DFT results

Cu3In2Sn3 [R-3m] by PBEsol -> cell volume per atom 20.1 A^3/atom
BaNbN2O8 [P-3m1] by MACE-MPA-0 (machine-learned potential) -> ΔHf -1.22 eV per atom
WTaPd4 [P4/mmm] by SG4 -> lowest zone-center optical phonon frequency (negative if imaginary) 64.89 cm^-1
IrRu5 [Cmmm], -1% biaxial strain parallel to (001) by r2SCAN -> cell volume per atom 13.6 A^3/atom
Bi2O2ClBr, atomically thin sheet, strained +1% along both in-plane axes by LDA (remark: without LO-TO splitting) -> highest-frequency Γ mode without LO–TO splitting 514 cm^-1
YGeTaO6 [P312] by N12 -> ΔHf -2.68 eV per atom
aluminum tetraoxycarbide [Cmc21], shear strain of +6.75% between the [010] and [100] directions by GW (G0W0@r2SCAN) -> computed Eg^dir 6.084 eV, optical transition energy (median) 11.71 eV
C10H4Cl2N2S [P-1], under an applied pressure of 6 GPa by r2SCAN+D3(BJ) (remark: doubtful) -> orientationally averaged effective hole mass (harmonic average) 0.895 m_e
Ca2AgAuAs2 [P-6m2] by LDA (remark: doubtful: it includes the strain energy of another functional's geometry) -> ΔHf -0.85 eV per atom
Hf2SnS3Se3 [P3m1] by HSE06 (remark: doubtful: it includes the strain energy of another functional's geometry) -> ΔHf -1.19 eV per atom
Ba4Sn2SO7 [C2/m] by PBEsol -> arithmetic mean of the Voigt and Reuss shear moduli 38.93 GPa, isotropic Young's modulus in the Voigt–Reuss–Hill (VRH) scheme 101.3 GPa, Poisson's ratio (Voigt–Reuss–Hill average) 0.301, aggregate compressional wave velocity VP 4.728 km/s, transverse elastic wave velocity in the polycrystal 2.521 km/s
Sn2Pb3Si3 [Amm2] by SevenNet-l3i5 (machine-learned potential) -> lowest zone-center optical phonon frequency (negative if imaginary) 22.03 cm^-1
ScZrNi4Al2 [P-6m2] by r2SCAN -> cell volume per atom 14.4 A^3/atom
ZrRuSi [P-62m] by HSE06 -> cell volume per atom 15.7 A^3/atom; vs experiment: volume 15.78 Å³/atom (diffraction)
orthorhombic tantalum(V) nitride, -1.5% axial strain in the [001] direction by HSE06 -> computed Eg^dir 2.424 eV
SrTaNO2 [Ima2] by CAM-B3LYP -> computed Eg^dir 4.511 eV; vs experiment: SrTaNO2 (perovskite, I4/mcm): optical gap 2.2 eV (diffuse reflectance)